DFT results

At the rVV10 level, Ag2Zr [I4/mmm] shows an atomic volume of 19.6 Å3/atom.

According to MACE-MPA-0 (machine-learned potential), W2IrPt [I4/mmm] has an atomic volume of 15.2 Å3/atom.

At the MS-B86bl level, LaCuAs [P-6m2] shows an atomic volume of 21.4 Å3/atom.

At the MACE-MPA-0 (machine-learned potential) level, VTi2HfN4 [P3m1] shows an atomic volume of 9.8 Å3/atom.

According to DFT-LDA, Mo2NiAl3 [R-3m] has an atomic volume of 13.3 Å3/atom.

According to MACE-MPA-0 (machine-learned potential), K2NaAlF6 [Fm-3m] has an atomic volume of 14.1 Å3/atom. As measured, it has a volume of 13.36 Å³/atom (diffraction).

At the AM05 level, AlCuPtTi [F-43m] shows an atomic volume of 14.1 Å3/atom.

At the DFT-LDA level, AgAl5S8 [F-43m] shows an atomic volume of 17.8 Å3/atom.

At the EAM (force field) level, AlNiCo2 [P4/mmm] (remark: doubtful: it relaxed to a cell whose proportions differ from the given one's by over 8%) shows an atomic volume of 12.3 Å3/atom.

According to SevenNet-0 (machine-learned potential), KLiPtF6 [P312] has an atomic volume of 16.0 Å3/atom.

According to HSE06 hybrid DFT, W5TiAl2 [P-4m2] has an atomic volume of 15.3 Å3/atom.

According to DFT (PBEsol), AuCoSr4 [P4/mmm] has an atomic volume of 32.8 Å3/atom.

At the SCAN+rVV10 level, ZrYPSe [R3m] shows an atomic volume of 21.3 Å3/atom.

According to DFT (PBEsol), GaBAs2 [P3m1] (under biaxial strain of -1.2% in the (0001) plane) has an atomic volume of 17.6 Å3/atom.

At the r2SCAN+D3(BJ) level, berndtite (stannic sulfide) [P-3m1] (under biaxial strain of +0.8% in the (10-10) plane) shows an atomic volume of 23.3 Å3/atom.

According to r2SCAN meta-GGA, Ta2ZrGe2Si4 [C222] has an atomic volume of 15.6 Å3/atom.

At the SG4 level, Zn2HgS2Te [P3m1] shows an atomic volume of 23.9 Å3/atom.

At the SevenNet-l3i5+D3(BJ) (machine-learned potential) level, Zn5SSe4 [R3m] shows an atomic volume of 22.1 Å3/atom.

At the DFT (PBEsol) level, Ni2ScSi2 [I4/mmm] shows an atomic volume of 13.5 Å3/atom.

According to r2SCAN+SOC, TiHfN [Cmmm] has an atomic volume of 13.8 Å3/atom.

According to DFT (PBEsol), Ga2InScN4 [R-3m] (under biaxial strain of +1.2% in the (0001) plane) has an atomic volume of 10.8 Å3/atom.

At the HSE06 hybrid DFT level, CuLaMgP2 [Cm] shows an atomic volume of 20.7 Å3/atom.

According to optB88-vdW, AlInZn3Se6 [R3] has an atomic volume of 25.6 Å3/atom.

At the r2SCAN+rVV10 level, Ni2Ge2STe3 [R3m] shows an atomic volume of 21.9 Å3/atom.

According to PET-OMat-S (machine-learned potential), Cr7Ge [Pm-3] (under biaxial strain of -0.5% in the (001) plane) has an atomic volume of 11.8 Å3/atom.

According to HSE06 hybrid DFT, AlInZnS4 [I-4] (under biaxial strain of +1.5% in the (100) plane) has an atomic volume of 23.3 Å3/atom.

According to HSE06 hybrid DFT, NiCoFe2 [F222] has an atomic volume of 11.9 Å3/atom.

According to PET-MAD-S 1.6 (machine-learned potential), NiNb5 [Cmmm] (at 5 GPa) has an atomic volume of 16.3 Å3/atom. Experiment gives NiNb5 (Fd-3m) at ambient pressure a volume of 16.44 Å³/atom (diffraction).

According to EAM (force field), B20 AlPt [P213] (under biaxial strain of +1.6% in the (111) plane) has an atomic volume of 15.4 Å3/atom.

At the DFT (PBEsol) level, Sr3OS2 [P-3m1] shows an atomic volume of 23.0 Å3/atom.

At the HSEsol level, GaIn3P3As [R3m] shows an atomic volume of 24.4 Å3/atom.

According to SevenNet-0 (machine-learned potential), Bi2Al2Ca [R-3m] has an atomic volume of 31.5 Å3/atom.